DFT results

Compound; Space group; Theory; Mean atomic volume [Å³/atom]; experimental value
CaZnOS; P6_3mc; HSE; 17.5; -
NaPt4Ge2 (sodium platinum germanide); P4_2/mnm; r²SCAN; 17.0; -
In3Se2 (indium selenide); R-3m; r²SCAN; 28.5; -
SrBi2O6 (strontium bismuth oxide); P-31m; r2SCAN+rVV10; 15.8; volume = 15.77 Å³/atom (diffraction)
Na2ZrSe3; C2/m; r²SCAN; 24.0; volume = 23.81 Å³/atom (diffraction)
Tl2GeS3; P-1; r2SCAN+rVV10; 26.4; -
Mo2TcSe4 (molybdenum technetium selenide); P-1; r2SCAN+rVV10; 21.4; -
AlZr3N4 (aluminum zirconium nitride); Pm-3m; r²SCAN; 11.5; -
CeTh2S3; P-3m1; r²SCAN; 23.7; -
Zr4BN3; Pm-3m; r²SCAN; 12.6; -
Pt2S3 (platinum sulfide); R-3m; r2SCAN+D4; 18.2; -
Nb4SiC2; Cmcm; r²SCAN; 13.7; -